Calculations on Li5Pd4Pt (P-6m2) with r²SCAN yield a volume of 14 Å³/atom.
With a learned potential, harmonic, on a structure that the potential relaxed and DFT didn't, we obtain for S6Ta2Zr (P-31m) a lowest optical phonon at Γ (negative if imaginary) by a learned potential of 79 cm⁻¹, a highest phonon at Γ without the LO shift by a learned potential of 374 cm⁻¹, a lowest phonon among the waves that double the cell (negative if imaginary) by a learned potential of 30 cm⁻¹, a most imaginary phonon (negative, or 0 if there is none) by a learned potential of 0 cm⁻¹, a top of the phonon spectrum by a learned potential of 388 cm⁻¹ and a mean phonon frequency by a learned potential of 225 cm⁻¹.
Calculations on Ga2O3 (Ia-3) with r²SCAN yield a shear modulus of 95 GPa and a Young's modulus of 249 GPa. Experiment gives Ga2O3 (C2/m) a shear modulus of 79.9 GPa (single crystal, resonant ultrasound spectroscopy). Experiment gives Ga2O3 (β, C2/m) a Young's modulus of 228 GPa (Voigt average from measured single-crystal stiffnesses).
With HSE, we obtain for ordered Cd0.5Zn0.5As2 (P2_1/c) a computed least direct gap of 0.51 eV and a computed band gap with spin-orbit coupling of 0.50 eV.
Calculations on double perovskite Bi2CrFeO6 with r2SCAN+U yield a density of 8.42 g/cm³ and an energy above competing phases of 20 meV/atom.
Calculations on Cu3CdFeGaTa2O12 (P-1) with r2SCAN+U (remark: the magnetic order is undecided) yield a net magnetic moment of 0.1 μB/atom.
Calculations on normal spinel Mg2O4Sn (Fd-3m) with HSE yield a computed least direct gap of 3.77 eV.
With r²SCAN, we obtain for ZnAl3SiAs5 (R3m) a formation energy of -0.4 eV/atom.
Calculations on BeBr4Se4Zn5 (Cmm2) with HSE yield a computed least direct gap of 3.34 eV, a density of 4.23 g/cm³ and an energy above competing phases of 24 meV/atom.
Calculations on MgO3Zn2 (Imm2) with r²SCAN yield an electronic permittivity by r2SCAN of 3.70.
With r²SCAN, we obtain for CoGePa(100) surface (F-43m) (NSP calculation) (remark: may be polar) a surface energy of 1.6 J/m2.
With r²SCAN, we obtain for GeSi4Sn (P-3m1) a Debye mean of the sound speeds of 4.25 km/s, a highest sound speed in any direction of 6.85 km/s, a lowest sound speed in any direction of 3.36 km/s, an acoustic impedance of a polycrystal of 23.6 MRayl and a least lattice thermal conductivity at 300 K by Cahill's model of 0.86 W/(m K).
With r²SCAN, we obtain for Ga2NiZn (P4_2/mnm) a formation energy of -0.2 eV/atom.
Calculations on TaVSi (Pnma) with r²SCAN yield a bulk modulus of 221 GPa.
Calculations on ordered CsRb1.5K0.5TaO4 (R3) with r²SCAN yield a density of 4.60 g/cm³, an energy above competing phases of 30 meV/atom and a cohesive energy of 5.09 eV/atom.
With r²SCAN, we obtain for rock salt AsGe a bulk modulus of 84 GPa.
With HSE06, with a core hole and no reference, we obtain for O9Sn3W2 (P-1) (element: O) a mean O 1s binding energy with a core hole in HSE06 of 528.62 eV.
With HSE, we obtain for Pr2O2S (P63/mmc) (remark: 4f levels left out) a computed least direct gap of 4.18 eV.
Calculations on SrBi2O4 (C2/c) with HSE06+D3 yield a net magnetic moment of 0.0 μB/atom.
Calculations on BeCl12Zr6 (R-3) with r²SCAN yield a volume of 24 Å³/atom.
Calculations on AsCdCl2GeInSe (P3m1) with r²SCAN yield a density of 4.53 g/cm³ and a cohesive energy of 2.96 eV/atom.
Calculations on Mg2MnPd3Te3 (Imm2) with r²SCAN yield a bulk modulus of 86 GPa.
Calculations on LiNbO3-type ZnTiO3 (R3c) with r2SCAN+rVV10 yield a density of 5.26 g/cm³, an energy above competing phases of 25 meV/atom and a cohesive energy of 5.71 eV/atom. When ZnTiO3 (R-3) is measured, the density is 5.16 g/cm³.
Calculations on PbHgTi2O6 (P42/nmc) with Meep, on r2SCAN+rVV10 with the gap of HSE06 yield an efficiency of a flat lens's zone at 633 nm of 77 %.